Task: estimate the PET-OMat-S+D3(BJ) (machine-learned potential) result for orthorhombic W$_2$O$_3$S$_3$ (Cmm2) (remark: doubtful: it relaxed to a cell whose proportions differ from the given one's by over 8%; without LO-TO splitting).
Answer: highest Γ-point phonon frequency 935 1/cm

Task: estimate the DFT-PBEsol result for tetragonal SnSi$_2$ (I$\bar{4}$m2) (+1.6% biaxial strain in the (110) plane) (remark: without LO-TO splitting).
Answer: highest Γ-point phonon frequency 429 1/cm

Q: What does DFT-PBEsol give for rhombohedral IGZO (R3m) (-1.2% biaxial strain in the (0001) plane) (remark: without LO-TO splitting)?
A: The highest Γ-point phonon frequency is 626 1/cm.

Task: estimate the MACE-MPA-0 (machine-learned potential) result for orthorhombic NaMgHBr$_2$ (Pmmm) (remark: without LO-TO splitting).
Answer: highest Γ-point phonon frequency 1451 1/cm

Task: estimate the vdW-DF-C09 result for WO3 (Pm-3m) (-3% uniaxial strain along [110]) (remark: without LO-TO splitting).
Answer: highest Γ-point phonon frequency 648 1/cm

Task: estimate the PBE+D3(BJ) result for KPb2PCl2 (P-6m2) (at 6 GPa) (remark: without LO-TO splitting).
Answer: highest Γ-point phonon frequency 278 1/cm

Task: estimate the DFT (LDA) result for trigonal zirconium diselenide (P$\bar{3}$m1) (remark: without LO-TO splitting).
Answer: highest Γ-point phonon frequency 252 1/cm

Q: What does SevenNet-l3i5 (machine-learned potential) give for orthorhombic ordered Ba$_{0.5}$Ca$_{0.5}$ZrO$_3$ (Pmm2) (remark: without LO-TO splitting)?
A: The highest Γ-point phonon frequency is 716 1/cm.

Task: estimate the GFN1-xTB (tight binding) result for monoclinic ordered Ge$_{0.125}$Si$_{0.875}$ (Cm) (remark: without LO-TO splitting).
Answer: highest Γ-point phonon frequency 442 1/cm

Task: estimate the DFT-PBE result for PtAl2 (I4/mmm) (-2% biaxial strain in the (001) plane) (remark: without LO-TO splitting).
Answer: highest Γ-point phonon frequency 422 1/cm

Task: estimate the DFT-r2SCAN result for an atomically thin sheet of CrOI (remark: not the ground state; without LO-TO splitting).
Answer: highest Γ-point phonon frequency 574 1/cm

Task: estimate the DFT-PBE result for trigonal YScAlN$_3$ (P3m1) (remark: without LO-TO splitting).
Answer: highest Γ-point phonon frequency 647 1/cm

Q: What does DFT-PBE give for YSc2N3 (Immm) (remark: without LO-TO splitting)?
A: The highest Γ-point phonon frequency is 534 1/cm.

Measurements on unstrained H4NF (P63mc) find a highest zone-centre phonon of 2876 cm⁻¹ (powder, Raman spectroscopy).
Task: estimate the DFT-r2SCAN result for hexagonal H$_4$NF (P6$_3$mc) (-0.5% biaxial strain in the (0001) plane) (remark: without LO-TO splitting).
Answer: highest Γ-point phonon frequency 3194 1/cm

Task: estimate the DFT-r2SCAN result for cubic ScRh$_3$C (Pm$\bar{3}$m) (remark: without LO-TO splitting).
Answer: highest Γ-point phonon frequency 392 1/cm

Q: What does PET-OMat-S (machine-learned potential) give for monoclinic ordered Sn$_{0.2}$Ge$_{0.2}$Si$_{0.6}$ (Cm) (remark: without LO-TO splitting)?
A: The highest Γ-point phonon frequency is 468 1/cm.

Q: What does DFT (LDA) give for trigonal ordered TiS$_{1.5}$Se$_{0.5}$ (P3m1) (remark: without LO-TO splitting)?
A: The highest Γ-point phonon frequency is 402 1/cm.

Experimentally, MgTe (phase not stated) has a zone-centre TO phonon of 235 cm⁻¹ (300 K, Raman spectroscopy).
Task: estimate the PET-MAD-S 1.6 (machine-learned potential) result for MgTe (F-43m) (remark: without LO-TO splitting).
Answer: highest Γ-point phonon frequency 239 1/cm

Task: estimate the PET-OMat-S (machine-learned potential) result for rock-salt scandium arsenide (remark: without LO-TO splitting).
Answer: highest Γ-point phonon frequency 218 1/cm

Task: estimate the PBE+D3(BJ) result for InAlSb2 (P-4m2) (remark: without LO-TO splitting).
Answer: highest Γ-point phonon frequency 313 1/cm

As measured, TiCoSb (F-43m) has a highest zone-centre phonon of 264 cm⁻¹ (half-Heusler, 300 K, Raman spectroscopy).
Task: estimate the rev-vdW-DF2 result for half-Heusler titanium cobalt antimonide (F$\bar{4}$3m) (remark: without LO-TO splitting).
Answer: highest Γ-point phonon frequency 253 1/cm

Task: estimate the MACE-MPA-0 (machine-learned potential) result for RuCoSn2 (P6/mmm) (remark: without LO-TO splitting).
Answer: highest Γ-point phonon frequency 249 1/cm

Q: What does DFT-PBEsol give for tetragonal ordered In$_{0.5}$Ga$_{0.5}$Te (P4/mmm) (remark: without LO-TO splitting)?
A: The highest Γ-point phonon frequency is 137 1/cm.

Task: estimate the DFT-r2SCAN result for an atomically thin sheet of aluminum chloride (+2% biaxial strain in its plane) (remark: without LO-TO splitting).
Answer: highest Γ-point phonon frequency 480 1/cm

Q: What does DFT-PBEsol give for trigonal PbSi$_5$ (P3m1) (remark: without LO-TO splitting)?
A: The highest Γ-point phonon frequency is 475 1/cm.

Task: estimate the DFT-PBE result for rhombohedral Li$_2$TaAsO$_6$ (R3) (remark: without LO-TO splitting).
Answer: highest Γ-point phonon frequency 833 1/cm

Q: What does MACE-MPA-0 (machine-learned potential) give for MoW6Co (P-6m2) (remark: without LO-TO splitting)?
A: The highest Γ-point phonon frequency is 150 1/cm.

Q: What does rigid-ion Morse (force field) give for Zn4SnSiO8 (I-4) (remark: without LO-TO splitting)?
A: The highest Γ-point phonon frequency is 846 1/cm.

Q: What does DFT-PBEsol give for trigonal Al$_3$P$_2$As (P3m1) (+1% uniaxial strain along [0001], other dimensions held) (remark: without LO-TO splitting)?
A: The highest Γ-point phonon frequency is 427 1/cm.

Task: estimate the PBE+D3(BJ) result for rhombohedral lithium metathioborate (R3m) (remark: without LO-TO splitting).
Answer: highest Γ-point phonon frequency 936 1/cm

Task: estimate the MACE-MPA-0 (machine-learned potential) result for orthorhombic PdCo$_5$GeSi$_5$ (Pmm2) (remark: without LO-TO splitting).
Answer: highest Γ-point phonon frequency 353 1/cm

In experiments on BAs (F-43m), the highest zone-centre phonon is 698 cm⁻¹ (zinc blende, single crystal, 294 K, Raman spectroscopy).
Task: estimate the PET-OMat-S (machine-learned potential) result for cubic boron arsenide (remark: without LO-TO splitting).
Answer: highest Γ-point phonon frequency 685 1/cm